DFT results

Q: What does GW (G0W0 from r2SCAN) give for Bi3InO6 (space group R-3, #148)?
A: The calculated Eg^dir is 3.73 eV, the QP renormalization factor Z_VBM is 0.76, the quasiparticle weight at the conduction band minimum is 0.81, the calculated energy gap including spin-orbit interaction is 3.43 eV and the calculated lowest direct bandgap including spin-orbit interaction is 3.45 eV.

Q: What does HSE06 give for AgN7P4 (space group Pmn21, #31)?
A: The calculated Eg^dir is 4.69 eV and the calculated energy gap including spin-orbit interaction is 4.67 eV.

Q: What does HSE06 give for F6NaRb5 (space group C2/m, #12)?
A: The calculated Eg^dir is 7.60 eV and the calculated energy gap including spin-orbit interaction is 7.59 eV.

Task: estimate the HSE06 result for BaCuScS3 (space group Cmcm).
Answer: calculated Eg^dir 1.99 eV and calculated energy gap including spin-orbit interaction 1.77 eV
Measurements on it find a band gap of 2.06 eV (powder, diffuse reflection spectroscopy) and an optical gap of 2.06 eV (at an unstated temperature, by diffuse reflectance, on a powder).

Q: What does HSE06 give for C14H13N3OS (space group P-1, #2)?
A: The calculated Eg^dir is 3.49 eV and the calculated energy gap including spin-orbit interaction is 3.43 eV.

Q: What does HSE06 give for AgCl5RbSc (space group C2/c, #15)?
A: The calculated Eg^dir is 4.13 eV and the calculated energy gap including spin-orbit interaction is 4.11 eV.

Task: estimate the HSE06 result for AmF6Li2 (space group P-31m, #162).
Answer: calculated Eg^dir 3.41 eV

Q: What does HSE06 give for F4O2PuTl2 (space group C2/m, #12)?
A: The calculated Eg^dir is 3.27 eV.

Q: What does HSE06 give for Li4MgSeO6 (space group C2)?
A: The calculated Eg^dir is 4.99 eV and the calculated energy gap including spin-orbit interaction is 4.68 eV.

Q: What does HSE06 give for Ba3S8Ta2 (space group P2/m, #10)?
A: The calculated Eg^dir is 1.56 eV, the calculated energy gap including spin-orbit interaction is 1.35 eV and the calculated lowest direct bandgap including spin-orbit interaction is 1.55 eV.

Q: What does HSE06 give for ClKPaTe2 (space group P21/m, #11)?
A: The calculated Eg^dir is 2.30 eV.

Q: What does HSE06 give for BaNb2O6 (space group C2221)?
A: The calculated Eg^dir is 4.50 eV and the calculated energy gap including spin-orbit interaction is 4.43 eV.
Experimentally, BaNb2O6 (C2221) has a band gap of 3.84 eV (powder, diffuse reflectance) and a band gap of 3.77 eV (powder, diffuse reflectance).

Q: What does HSE06 give for Rb3CaCe2S6 (space group C2/m)?
A: The calculated Eg^dir is 0.32 eV.

Task: estimate the r²SCAN result for CN5O3Rb (space group P21/c, #14).
Answer: calculated Eg^dir 1.66 eV

Task: estimate the r²SCAN result for F6K2LiRu (space group I4/mmm, #139).
Answer: calculated Eg^dir 0.80 eV

Q: What does HSE06 give for CrB2O4 (space group C2/c)?
A: The calculated Eg^dir is 3.36 eV.

Q: What does HSE06 give for Mg3SnTe4 (space group I-42m, #121)?
A: The calculated Eg^dir is 2.10 eV, the calculated energy gap including spin-orbit interaction is 1.40 eV and the calculated lowest direct bandgap including spin-orbit interaction is 2.01 eV.

Q: What does GW (G0W0 from r2SCAN) give for O12Y4Zr3 (space group P1, #1)?
A: The calculated Eg^dir is 6.57 eV, the QP renormalization factor Z_VBM is 0.77, the quasiparticle weight at the conduction band minimum is 0.82, the calculated energy gap including spin-orbit interaction is 6.50 eV and the calculated lowest direct bandgap including spin-orbit interaction is 6.57 eV.

Q: What does r²SCAN give for TlInW2O8 (space group C2/c)?
A: The calculated Eg^dir is 2.97 eV and the calculated energy gap including spin-orbit interaction is 2.82 eV.

Q: What does HSE06 give for EuN2SrZn (space group I4mm, #107)?
A: The calculated Eg^dir is 0.60 eV.

Task: estimate the HSE06 result for Br2CdO2PbSr (space group Cm, #8).
Answer: calculated Eg^dir 3.87 eV, calculated energy gap including spin-orbit interaction 3.60 eV and calculated lowest direct bandgap including spin-orbit interaction 3.67 eV

Task: estimate the HSE06 result for Mg5P8 (space group C2/m, #12).
Answer: calculated Eg^dir 1.35 eV and calculated energy gap including spin-orbit interaction 1.16 eV

Q: What does HSE06 give for F4FeMg (space group P-1, #2)?
A: The calculated Eg^dir is 4.00 eV.

Task: estimate the r²SCAN result for CaCl18Cs2Ta6 (space group R-3, #148).
Answer: calculated Eg^dir 1.57 eV and calculated energy gap including spin-orbit interaction 1.42 eV